[DFT-PBEsol] Al2InN3 (space group Cm), (010) plane strained biaxially by +2%: cell length a = 17.27 Å, cell length b = 3.192 Å, c lattice constant = 5.383 Å, density = 4.719 g/cm³, mean nearest-neighbour distance = 1.943 Å, minimum first-shell coordination distance d_min of N = 1.861 Å
[PBE+D3(BJ)] Mo2NbS3Se3 (space group P3m1): cell length a = 3.267 Å, c lattice constant = 18.16 Å, density = 6.113 g/cm³, mean nearest-neighbour distance = 2.463 Å
[DFT-PBE] HfNb2O8Zr (space group P2/m), -0.8% uniaxial deformation along [001]: cell length a = 6.202 Å, cell length b = 3.578 Å, c lattice constant = 6.144 Å, density = 7.536 g/cm³, mean nearest-neighbour distance = 2.168 Å, minimum first-shell coordination distance d_min of Nb = 2.155 Å
[DFT-PBE] Cu2HgSe4Si (space group I-4), (001) plane strained biaxially by -2.4%: cell length a = 5.574 Å, c lattice constant = 11.81 Å, density = 6.080 g/cm³, mean nearest-neighbour distance = 2.402 Å, minimum first-shell coordination distance d_min of Si = 2.336 Å, longest Si–neighbour distance in the first coordination sphere = 2.336 Å [expt.: unstrained Cu2HgSe4Si (wurtz-stannite, Pmn21): density 6.248 g/cm³ (300 K, X-ray)]
[PBE+U] CrNi2O6V (space group P2_1/m): cell length a = 5.061 Å, cell length b = 7.404 Å, c lattice constant = 5.238 Å, β (conventional cell) = 90.70 degrees
[DFT-PBEsol] AlGaO3 (space group R3), (0001) plane strained biaxially by +3%: cell length a = 5.060 Å, c lattice constant = 13.59 Å, density = 4.783 g/cm³, mean nearest-neighbour distance = 1.913 Å, minimum first-shell coordination distance d_min of Al = 1.886 Å, longest Al–neighbour distance in the first coordination sphere = 2.036 Å
[DFT-PBE] ZrSiO4 (space group P2/c): cell length a = 5.317 Å, cell length b = 5.380 Å, c lattice constant = 5.430 Å, density = 4.409 g/cm³, mean nearest-neighbour distance = 1.824 Å, β (conventional cell) = 117.3 degrees [expt.: ZrSiO4 (phase not stated): density 4.68 g/cm³]
[rev-vdW-DF2] Sn2AsBr (space group Amm2), +3% uniaxial strain along [100]: cell length a = 4.383 Å, cell length b = 4.282 Å, c lattice constant = 11.98 Å, density = 5.795 g/cm³, mean nearest-neighbour distance = 2.852 Å, minimum first-shell coordination distance d_min of As = 2.635 Å
[DFT-PBE] CuPt (space group P4/mmm), under 6 GPa: cell length a = 2.750 Å, c lattice constant = 3.579 Å, density = 15.87 g/cm³, mean nearest-neighbour distance = 2.642 Å, minimum first-shell coordination distance d_min of Pt = 2.642 Å, longest Pt–neighbour distance in the first coordination sphere = 2.750 Å [expt.: CuPt (hongshiite, R-3m) at ambient pressure: density 15.63 g/cm³]
[rev-vdW-DF2] Pb4S2SeTe (space group Pmm2): cell length a = 4.279 Å, cell length b = 4.485 Å, c lattice constant = 12.05 Å, density = 7.898 g/cm³, mean nearest-neighbour distance = 2.831 Å
[DFT-PBE] TiTaRuAg (space group F-43m), at 2 GPa: cell length a = 6.389 Å, density = 11.15 g/cm³, mean nearest-neighbour distance = 2.766 Å, average nearest-neighbor distance at the 8-coordinate Ag site = 2.766 Å
[DFT-PBE] HfPd2 (space group I4/mmm), +2.4% biaxial strain in the (001) plane: cell length a = 3.510 Å, c lattice constant = 8.584 Å, density = 12.29 g/cm³, mean nearest-neighbour distance = 2.804 Å, minimum first-shell coordination distance d_min of Pd = 2.784 Å, longest Pd–neighbour distance in the first coordination sphere = 2.905 Å [expt.: unstrained HfPd2 (MoSi2 type, I4/mmm): a = 3.399, c = 8.658 Å]
[DFT-PBEsol] WPO5 (space group Pnma): cell length a = 11.23 Å, cell length b = 5.324 Å, c lattice constant = 6.642 Å, density = 4.932 g/cm³, mean nearest-neighbour distance = 1.624 Å [expt.: a = 11.188, b = 5.228, c = 6.558 Å (single crystal, single-crystal X-ray diffraction at room temperature, on the paper's own axes)]
[DFT-r2SCAN] rhombohedral BiFeO3 (space group R3c), +3% uniaxial strain along [0001] (remark: not the ground state): cell length a = 5.577 Å, c lattice constant = 14.40 Å, density = 8.035 g/cm³, mean nearest-neighbour distance = 2.003 Å, minimum first-shell coordination distance d_min of Fe = 1.937 Å, longest Fe–neighbour distance in the first coordination sphere = 2.205 Å [expt.: unstrained BiFeO3 (R3c): a = 5.582, c = 13.875 Å (ceramic, phase in multiphase sample milled 5 h and sintered at 850 °C, XRD Rietveld refinement), density 8.4 g/cm³]
[DFT-PBEsol] zincblende boron monophosphide (space group F-43m), -4.5% uniaxial deformation along [111]: cell length a = 4.470 Å, density = 3.113 g/cm³, mean nearest-neighbour distance = 1.899 Å, minimum first-shell coordination distance d_min of P = 1.899 Å, longest P–neighbour distance in the first coordination sphere = 1.948 Å, mean lateral strain ε_lat = 0.500 % [expt.: unstrained BP (sphalerite, F-43m): density 2.9 g/cm³ (low-temperature form); unstrained BP (zinc blende, F-43m): a = 4.538 Å (single crystal, 100 K, single-crystal XRD)]
[DFT-PBE] CuAu-ordered AsGa2Sb (space group P-4m2), +0.5% uniaxial deformation along [001]: cell length a = 4.230 Å, c lattice constant = 6.017 Å, density = 5.185 g/cm³, mean nearest-neighbour distance = 2.567 Å, minimum first-shell coordination distance d_min of Sb = 2.656 Å, longest Sb–neighbour distance in the first coordination sphere = 2.656 Å